Hf8C3N3S2 (P-3m1), neutral vacant N site (site 2 of 2), 48-atom cell, from the pure elements / mBEEF (remark: doubtful: it includes the strain energy of another functional's geometry) / formation enthalpy: 3.42 eV
ordered GeS0.5Te0.5 (Pmc2_1), two-dimensional (2D) nanosheet, 2 layers / rVV10 / hole conductivity effective mass (directional harmonic mean): 0.433 m0
Ti2WB2 (P4/mbm) / DFT (LDA) / DOS within ~0.2 eV of EF: 0.476 states/eV per atom
CoAgAl (I4mm), (110) surface plane, 8.2 Å film / DFT (LDA) (remark: doubtful: it includes the strain energy of another functional's geometry) / surface energy γ: 1.90 J/m^2
BaCuSn (P63/mmc), Au substituting for Cu, 1 in 8 / hybrid DFT (HSE06) / ΔE_sub: -0.85 eV
PdPt2AgO6 (Cmmm) / OFR2 / DOS within ~0.4 eV of EF: 0.356 states/eV per atom
TaWN2 (P3m1), (11-20) surface plane, 6.0 Å film / DFT (r2SCAN) / electron work function: 3.94 eV
Al7P6As (Imm2), Mg-on-Al substitution (site 1 of 4), 1 in 14 / hybrid DFT (HSE06) (remark: doubtful) / computed width of the largest electronic gap close to EF: 1.716 eV / net magnetic moment of the simulation cell (spin only): 0.000 μB / maximum local spin moment: 0.000 μB
Pd2In3, (100)-oriented film, about 11 Å thick / DFT (PBEsol) / cell parameter a: 3.573 angstrom / lattice parameter b: 7.282 angstrom / average nearest-neighbor distance: 2.700 angstrom / separation of the outermost nuclei along the surface normal: 9.674 angstrom
YbCu4Cd (F-43m), neutral antisite Cd on the Yb sublattice, 24-atom cell, from the pure elements / PET-OMat-S (machine-learned potential) / formation enthalpy: 1.79 eV
Mg2Zn6S5Se3 (P3m1), Al substituting for Zn (site 3 of 6), 1 in 18 / DFT (r2SCAN) / ΔE_sub: 1.26 eV
MgGa2Se2Te2 (P1), neutral vacant Ga site (site 1 of 2), 35-atom cell / DFT (PBEsol) / net magnetic moment of the simulation cell (spin only): 1 μB / maximum local spin moment: 0.275 μB
TiRuAl5 (P4/mmm), Hf substituting for Ti, 1 in 4 / r²SCAN-L / DOS within ~0.4 eV of EF: 0.408 states/eV per atom
Ti3GaC (P4/mbm) / PET-OMAD-S (machine-learned potential) (remark: doubtful) / incompressibility: 148 GPa
IrO2 (P4_2/mnm) / DFT (PBEsol) / DOS within ~0.4 eV of EF: 0.471 states/eV per atom
Nb2WSi3C6 (P3m1) / SG4 / DOS within ~0.4 eV of EF: 0.290 states/eV per atom
PbCd3S4 (Cm), (010) surface, 6.3 Å film / HISS+SOC / electron affinity: 3.31 eV
Pt5Ni7 (C2/m), Cu-on-Ni substitution (site 2 of 3), 1 in 21 / hybrid DFT (HSE06) / DOS within ~0.4 eV of EF: 0.297 states/eV per atom / spin polarization P close to the Fermi level: -23.25 % / net magnetic moment of the simulation cell (spin only): 24.6 μB / maximum local spin moment: 1.219 μB
ordered Ga0.2Al0.8Sb (I-4m2) / TASK / hole conductivity effective mass (directional harmonic mean): 0.200 m0
ScBi2AlO6 (P2_1/c), (010) surface plane, 11.2 Å film / hybrid DFT (HSE06) / computed band gap: 3.29 eV
cubic antiperovskite Ca3GeO (Pm-3m), S-on-O substitution, 1 in 8 / MACE-MPA-0 (machine-learned potential) / ΔE_sub: 3.94 eV
theta-TaN (P-6m2), As substituting for Ta, 1 in 18 / DFT (r2SCAN) / DOS within ~0.4 eV of EF: 0.095 states/eV per atom
MgZn4S4Se (Imm2), Ga-on-Mg substitution, 1 in 5 / DFT (r2SCAN) / cell parameter a: 3.886 angstrom / lattice parameter b: 3.889 angstrom / lattice parameter c: 27.61 angstrom / mean distance between the dopant and its 4 nearest neighbours: 2.484 angstrom / relative change in mean atomic volume: 0.386 %
LuScInF7 (Immm) / N12 / hole conductivity effective mass (directional harmonic mean): 3.652 m0 / median energy of optical excitations: 8.590 eV
BaMg2S3 (Immm), (010) surface plane, 12.9 Å film / DFT (PBEsol) / surface energy γ: 0.48 J/m^2
LiH3O2 (C2/m), neutral H vacancy (site 2 of 2), 48-atom cell / rVV10 (remark: doubtful: two programs disagree under rVV10) / maximum local spin moment: 0.269 μB
CuInTe2 (I-42d) / DD-r²SCANH / computed width of the largest electronic gap close to EF: 0.891 eV / computed electronic gap between occupied and empty levels: 0.891 eV [observed: band gap 0.95 eV]
SiBiTe3 (R-3) / rVV10 / volume: 34.3 Å3/atom
Mg2Zn2SSeTe2 (P-4) / DFT (r2SCAN) / hole conductivity effective mass (directional harmonic mean): 0.523 m0
NbVMo2 (Fm-3m), neutral vacant Nb site, 32-atom cell / DFT (r2SCAN) / average displacement of first-nearest-neighbor atoms away from the defect site: -0.104 angstrom / displacement d_max of the most displaced host atom: 0.104 angstrom
Ti3Se2 (I4/mmm), two-dimensional (2D) nanosheet, 1 layer / DFT (LDA) / cleavage energy: 0.33 J/m^2
Zr2Sn (I4/mcm), (101) surface, 10.9 Å film / DFT (PBEsol) / DOS within ~0.2 eV of EF: 0.863 states/eV per atom